First-principles data

Co2IrZr3 (No. 164); OFR2 (remark: not the ground state; doubtful: it includes the strain energy of another functional's geometry); E_form -0.52 eV/atom
beta-zinc pyrovanadate, +3.6% shear, axes [010] and [100]; DFT-HSE06; calculated smallest direct gap 4.083 eV; hole conductivity effective mass (directional harmonic mean) 1.893 mₑ; strain energy Es -6.563 meV/atom; shear stress component -1.220 GPa
Ru6WTa5 (No. 71); DFT-PBEsol (remark: without LO-TO splitting); highest-frequency Γ mode without LO–TO splitting 252 cm⁻¹
Zn4HgCd3S8 (No. 160); WC (remark: doubtful: it includes the strain energy of another functional's geometry); E_form -0.62 eV/atom
HgIr7 (No. 225); MS2; cell volume per atom 14.6 Å³/atom
pyrite platinum dinitride, -1.5% biaxial strain parallel to (111); N12; cell volume per atom 9.0 Å³/atom
double perovskite SmNaCs2Cl6, at p = 2 GPa; DFT-r2SCAN; net magnetization 0.50 μB per atom
alpha-PbO2-type tin(IV) oxide, (100) plane strained biaxially by -4.5%, remaining dimensions unchanged; rigid-ion Morse (force field); strain energy Es 77.88 meV/atom; mean in-plane stress σ∥ (positive = tensile) -25.75 GPa
Ru3V (No. 194), +1.8% shear, axes [0001] and [11-20]; DFT (LDA); calculated band-gap energy 0.00 eV
C14H12Cl6Si2 (No. 2), +1.5% biaxial strain parallel to (001); B3LYP; calculated smallest direct gap 5.633 eV
Ga2In3N2Sb3 (No. 5); DFT-r2SCAN; mean N-site bond distance (CN = 4) 2.167 Å
CuMgSTe (No. 123), at p = 3 GPa; DFT-r2SCAN (remark: doubtful); reflectance R at λ = 589 nm 15.64 %
iron(III) arsenate (No. 88), at p = 6 GPa; DFT-HSE06; max. atomic spin moment ms 4.226 μ_B [expt.: FeAsO4 (P21/c) at ambient pressure: ordered moment = 4.01 μB (for Fe, 4.2 K, time-of-flight neutron powder diffraction)]
Hf3ZrSi3Ge (No. 6); SG4; E_form -0.95 eV/atom
Al3Ni5 (No. 156), FM; DFT-PBEsol; E_form -0.13 eV/atom
WSi (No. 198), +4.5% axial strain in the [111] direction; TPSS; electronic DOS in a window of about ±0.2 eV centered on the Fermi energy 0.611 states/eV per atom
YbKBr3 (No. 221), -0.75% biaxial strain parallel to (111); DFT-PBEsol (remark: doubtful); hole conductivity effective mass (directional harmonic mean) 1.273 mₑ
Pb5STe2Se2 (No. 44), +1% axial strain in the [010] direction; DFT-PBEsol; cell volume per atom 30.1 Å³/atom
Sn4AgPt2 (No. 166); PET-MAD-S 1.6 (machine-learned potential); bulk elastic modulus 82 GPa
Sc2H2FBr3 (P3m1); evGW@r2SCAN; calculated smallest direct gap 5.940 eV
NbCuO3 (No. 14); DFT-PBEsol (remark: doubtful); ε(0) 44.3
InGa2 (I4/mmm); DFT-r2SCAN; electronic DOS in a window of about ±0.2 eV centered on the Fermi energy 0.399 states/eV per atom; average electron speed at the Fermi level 14.01 10⁵ m/s
ScGe3O6H3 (No. 160); DFT-r2SCAN (remark: doubtful); hole conductivity effective mass (directional harmonic mean) 4.204 mₑ
Fe2CoMn3 (P2/m), on the lattice of Fe2CoPt3; DFT-r2SCAN; average distance from each atom to its closest neighbor 2.601 Å; mean Mn-site bond distance (CN = 12) 2.691 Å
tetragonal barium molybdate(VI), -1.5% axial strain in the [100] direction; DFT-HSE06; calculated band-gap energy 5.70 eV [expt.: unstrained BaMoO4 (scheelite, I41/a): optical gap = 4.5 eV (powder, ball-milled 5 h at 500 rpm, crystallite size 24 nm, UV-Vis absorption)]
HfTi2CrC2N2 (No. 8), 54% unlike-species pairs, Cm ordering; PBEsol+DMFT; largest long-lived d-shell local moment in the paramagnetic state 2.067 μ_B; max. instantaneous d moment 2.618 μ_B
carbon diselenide (No. 136), initial structure: P41212; optB88-vdW; calculated band-gap energy 1.86 eV
Sr2Cs2AsSb (No. 99); DFT-r2SCAN; calculated smallest direct gap 1.662 eV
MnAu2Al (Pmmm); MACE-MPA-0 (machine-learned potential) (remark: doubtful: it relaxed to a cell whose proportions differ from the given one's by over 8%); E_form -0.22 eV/atom
Sr2Au2PAs (P-6m2); PBEsol+D3; bulk elastic modulus 64 GPa
ZnAu2SiS2Te2 (No. 5); PET-MAD-S 1.6 (machine-learned potential); frequency of the lowest Γ-point optical mode (negative values denote imaginary frequencies) 25.45 cm⁻¹
AlMn4Ti (No. 216); DFT-PBEsol; real part of the complex refractive index at 589 nm 3.147; real part of the complex refractive index at 193 nm 1.057